According to PBEsol, epsilon-Cu3Sb [Pmmn] has a volume of 14.3 Å³/atom.

At the HSE06 level, orthorhombic CaVO₃ [#62] shows a volume of 10.7 Å³/atom.

At the r2SCAN level, Fe2Pd2PtAl [P2/m] shows a volume of 13.9 Å³/atom.

According to r2SCAN+rVV10, beryllium phosphorus nitride [#148] has a volume of 9.2 Å³/atom.

In the lab, SrMnGe (P4/nmm) shows a volume of 24.26 Å³/atom (diffraction). According to r2SCAN+rVV10, SrMnGe [P4/nmm] has a volume of 23.7 Å³/atom.

At the r2SCAN+rVV10 level, Rb4SeS3 [P31m] shows a volume of 34.9 Å³/atom.

In experiments on Zr3N4 (I-43d), the volume is 10.94 Å³/atom (diffraction). According to r2SCAN, orthorhombic zirconium(IV) nitride has a volume of 11.8 Å³/atom.

According to r2SCAN, Fe2CoNiAs8 [P-1] has a volume of 15.6 Å³/atom.

At the r2SCAN level, Pd₃PtB₂ [#4] shows a volume of 12.8 Å³/atom.

At the r2SCAN level, TiNi₆Si [#123] shows a volume of 10.9 Å³/atom.

At the r2SCAN level, KLi₅Nb₆O₁₂ [#166] shows a volume of 10.0 Å³/atom.

At the r2SCAN level, ZnBeAlPN₄ [#7] shows a volume of 9.4 Å³/atom.

According to r2SCAN+U+rVV10, Ti(OH)4 [Fdd2] has a volume of 7.3 Å³/atom.

At the r2SCAN level, Mn₄GeSi [#10] shows a volume of 13.6 Å³/atom.

According to r2SCAN, CaZn₃Al₂ [#191] has a volume of 17.9 Å³/atom.

At the r2SCAN level, LaCu₆Ti₄Ru₄O₂₄ [#25] shows a volume of 10.4 Å³/atom.

According to r2SCAN, ThAl₃ [#221] has a volume of 21.6 Å³/atom.

At the r2SCAN level, Zr₄Ge₃Si₄P [#38] shows a volume of 17.3 Å³/atom.

In the lab, LaIr5 (P6/mmm) shows a volume of 17.63 Å³/atom (diffraction). According to r2SCAN, LaIr₅ [#191] has a volume of 17.8 Å³/atom.

Measurements on Lu2WO6 (P2/c) find a volume of 11.96 Å³/atom (300 K, diffraction). According to r2SCANh, Lu₂WO₆ [#136] has a volume of 12.9 Å³/atom.

At the r2SCAN level, SrCaLaCu₂ZnSi₃ [#40] shows a volume of 21.8 Å³/atom.

According to r2SCAN, YRhMoO6 [P21/c] has a volume of 11.7 Å³/atom.

At the r2SCAN level, Pt2AgB [P63/mmc] shows a volume of 13.9 Å³/atom.

According to r2SCAN+rVV10, Rb2Cu2ZnSeS2 [Pnma] has a volume of 27.9 Å³/atom.